DFT results

## Nb3Au (Pm-3n)
r²SCAN+SOC results
density of states within about 0.2 eV of the Fermi level: 1.388 states/eV per atom

## rocksalt LaS (Fm-3m, #225)
DFT (PBE) results
density of states within about 0.4 eV of the Fermi level: 0.550 states/eV per atom

## rock-salt BaO (Fm-3m), at 6 GPa
DFT-LDA results
bulk modulus: 113 GPa
lab value: BaO (rock salt, Fm-3m) at ambient pressure: bulk modulus = 73.97 GPa (296 K, adiabatic, Hill average of single-crystal constants, ultrasonic pulse)

## RbO (P63/mmc, #194)
MACE-MPA-0 (machine-learned potential) results
volume: 22.7 Å³/atom

## PdZnF6 (R-3, #148)
PET-OMAD-S (machine-learned potential) results
remark: without LO-TO splitting
highest zone-center phonon: 570 cm-1

## purple plague (AuAl2) (Fm-3m), at 7.5 GPa
DFT (r2SCAN) results
calculated band gap: 0.00 eV
lab value: AuAl2 (Fm-3m) at ambient pressure: band gap = 0 eV (a metal, no gap)

## wurtzite SiC, pressure: 1.5 GPa
GFN1-xTB (tight binding) results
lowest optical phonon at the zone centre (negative if imaginary): 232.3 cm⁻¹

## YP (Fm-3m, #225)
DFT-LDA results
calculated band gap: 0.00 eV
lab value: band gap = 1.0 eV

## Sc2Fe (I4/mcm)
PET-OMAD-S (machine-learned potential) results
shear modulus (Hill average): 21.64 GPa
Young's modulus (Hill average): 59.97 GPa
elastic constant C11: 127.6 GPa
elastic constant C12: 73.49 GPa
elastic constant C13: 60.43 GPa
elastic constant C33: 144.9 GPa

## Hf3TaC4 (Pm-3m, #221)
DFT (PBEsol) results
formation energy: -0.97 eV/atom

## rhombohedral GeTe, biaxially strained by +1.5% in the (0001) plane
PET-OMat-S (machine-learned potential) results
volume: 28.7 Å³/atom
lab value: unstrained GeTe (Fm-3m): volume = 27.27 Å³/atom (diffraction)

## CsBr (Fm-3m), on the lattice of CsI
DFT (r2SCAN) results
remark: doubtful
hole mass (harmonic mean over directions): 2.034 m_e

## Li3Au (Fm-3m, #225), -1.5% uniaxial deformation along [001]
SCAN results
volume: 14.8 Å³/atom
lab value: unstrained Li3Au (Fm-3m): volume = 15.64 Å³/atom (diffraction)

## B2 MgLa, -2% uniaxial deformation along [001]
PET-OMat-S (machine-learned potential) results
energy relative to the unstrained cell: 0.508 meV/atom
uniaxial stress, positive in tension: -0.257 GPa

## A7 Sb, +1% uniaxial deformation along [1-100]
DFT (r2SCAN) results
Drude plasma energy (mean over directions): 2.358 eV
resistivity times mean free path, ρλ (mean over directions): 84.90 10⁻¹⁶ Ω m²

## gamma-TiAl (P4/mmm, #123), biaxially strained by +3% in the (001) plane
DFT (r2SCAN) results
lowest optical phonon at the zone centre (negative if imaginary): 282.1 cm⁻¹
resistivity from phonons at 300 K (in the basal plane): 16.98 μΩ cm
resistivity from phonons at 300 K (along c): 27.44 μΩ cm
electron-phonon coupling constant λ: 0.424
electrons' mean free path at 300 K: 5.275 nm
lab value: unstrained TiAl (phase not stated): resistivity = 48.5 μΩ cm (fused sample)